Simulation summary

1. CsF2 (space group I4/mmm), (001) surface, 7.1 Å film: DFT-r2SCAN density of states within about 0.2 eV of the Fermi level 1.871 states/eV per atom
2. HfAlC2 (space group No. 123), (110) surface plane, 13.5-Å-thick slab: DFT-r2SCAN work function 4.32 eV
3. Sn5S8Se2 (space group No. 164), neutral Se antisite on the S site (site 1 of 4), calculated in a cell of 45 atoms: HSE06+D3(BJ) calculated widest gap near the Fermi level 1.531 eV, calculated gap between filled and empty levels 1.531 eV [expt.: undoped SnS1.6Se0.4 (alloy, P-3m1): band gap 1.9 eV (300 K, piezoreflectance)]
4. In2AlTe3 (space group No. 12): SevenNet-l3i5+D3(BJ) (machine-learned potential) volume 32.9 Å³/atom
5. InTeI (space group No. 12), neutral missing In atom, calculated in a cell of 36 atoms: rVV10 net spin moment of the cell 1 μB, largest spin moment on one atom 0.339 μB
6. FeCo2S4 (space group No. 141): r2SCAN+rVV10 density of states within about 0.4 eV of the Fermi level 0.721 states/eV per atom
7. Pt3S4Te2 (space group No. 12): mBEEF calculated band gap 0.00 eV
8. Ba2SrTi3O9 (space group No. 8), Ca-for-Ba substitution, 1/4 substitution: DFT-HSE06 calculated widest gap near the Fermi level 3.450 eV, calculated gap between filled and empty levels 3.450 eV
9. LaNi3Cu (space group No. 74): DFT-r2SCAN density of states within about 0.4 eV of the Fermi level 0.816 states/eV per atom
10. Y8CuSe7 (space group No. 139), S-for-Se substitution (site 2 of 2), 1/14 substitution: DFT-HSE06 density of states within about 0.4 eV of the Fermi level 0.385 states/eV per atom
11. chalcopyrite CdGeAs2 (space group I-42d), Gd substituting for Cd, 1 in 8: DFT-PBEsol (remark: doubtful) net spin moment of the cell 6.968 μB, largest spin moment on one atom 6.757 μB
12. Zr3MnAl3Si2 (space group No. 189), neutral Zr antisite on the Si site, calculated in a cell of 27 atoms: r2SCAN+rVV10 density of states within about 0.4 eV of the Fermi level 0.527 states/eV per atom